Simulation summary

At the HSE06 level, ScAsP4 [P21/m] shows a computed band-gap energy of 0.81 eV.
According to r2SCAN, Lu2IrSiTe [P63/mmc] has a D$_{calc}$ of 10.25 g/cm3, a cohesive energy per atom of 5.85 eV/atom and a DOS at the Fermi level of 0.304 per eV per atom.
Experiment gives CaSiN2 (Pbca) an optical gap of 4.5 eV (at an unstated temperature, by diffuse reflectance). According to HSE06, CaSiN2 [I-42d] has a computed band-gap energy of 5.42 eV.
As measured, PrNi2Si2 (I4/mmm) has a volume of 15.72 Å³/atom (diffraction). According to r2SCAN, PrNi$_{2}$Si$_{2}$ [I4/mmm, no. 139] has a V/N of 15.8 A^3/atom.
According to r2SCAN+rVV10, Cs2TiAs2 [Ibam] has a net magnetic moment μ of 0.00 μ_B/atom.
According to r2SCAN, GeAsP [Pmc2$_{1}$, no. 26] has an average electron effective mass of 0.56 m₀.
According to r2SCAN, Cs$_{2}$CaSiO$_{4}$ [Pmn2$_{1}$, no. 31] has a computed minimum direct band gap of 4.32 eV.
According to r2SCAN+rVV10, SrCrTe2 [Cmcm] has a max. atomic moment of 3.57 μ_B, a saturation magnetic polarisation J$_{s}$ of 0.00 T and an energy by which FM order is favored over the best competing order of -129 meV per magnetic atom.
Measurements on TaSe2 (P63/mmc) find a band gap of 0 eV (2H, a metal, no gap). At the r2SCAN level, 2H-tantalum diselenide shows a computed band-gap energy of 0.24 eV.
According to r2SCAN, K$_{2}$Zr(PO$_{4}$)$_{2}$ [P$\bar{3}$, no. 147] has a V/N of 16.1 A^3/atom.
According to phonons alone in r2SCAN, at 300 K, Hf$_{3}$TiSn$_{2}$B$_{4}$ [P3m1, no. 156] has an electron mean free path λ at 300 K (r2SCAN) of 19.7 nm.
At the r2SCAN level, Zn$_{2}$Sb$_{3}$I [C2/c, no. 15] shows an average electron effective mass of 0.27 m₀.
At the r2SCAN level, RbLiHfTe3 [Pnma] shows a computed band-gap energy of 0.82 eV.
According to PBEsol, ThAlSi [P$\bar{6}$m2, no. 187] has a V/N of 21.2 A^3/atom.
According to r2SCAN+rVV10, tetradymite Bi$_{2}$Te$_{2}$S (remark: without LO-TO splitting) has a top zone-centre optical mode of 203 1/cm.
When Ag0.5Ga0.5Ge0.5Se2 (alloy, I-42d) is measured, the band gap is 2.01 eV (UV-Vis diffuse reflectance). According to DD-r2SCANH with spin-orbit coupling, AgGaGeSe$_{4}$ [I$\bar{4}$, no. 82] has a computed band-gap energy of 2.45 eV.
Experiment gives Ca2MgWO6 (P21/c) a highest zone-centre phonon of 836 cm⁻¹ (powder, Raman). According to r2SCAN, calcium magnesium tungstate [R3, no. 146] (remark: without LO-TO splitting) has a top zone-centre optical mode of 850 1/cm.
According to r2SCAN, Na$_{4}$AuPb [Fmmm, no. 69] has a net magnetic moment μ of 0.00 μ_B/atom.
At the HSE06 level, HgSnF6 [R-3] shows a computed minimum direct band gap of 4.51 eV.
According to HSE06, LiCu$_{2}$(BF$_{4}$)F$_{4}$ [P2$_{1}$/c, no. 14] has a computed minimum direct band gap of 3.62 eV.
At the PBEsol level, B2 PdAl [Pm-3m] shows a phonon-limited TCR at 300 K of 0.35 % per K.
Experiment gives RbAuTe (P63/mmc) a volume of 32.81 Å³/atom (diffraction). At the r2SCAN+rVV10 level, RbAuTe [Cmcm, no. 63] shows a V/N of 39.0 A^3/atom.
According to r2SCAN, Sc$_{2}$NSe [P6$_{3}$/mmc, no. 194] has a V/N of 15.4 A^3/atom.
According to r2SCAN+rVV10, Hg4TaCl6 [P-31m] has a D$_{calc}$ of 7.26 g/cm3, an E$_{hull}$ (compound itself excluded from the hull) of 15 meV per atom, a cohesive energy per atom of 2.77 eV/atom and a DOS at the Fermi level of 0.12 per eV per atom.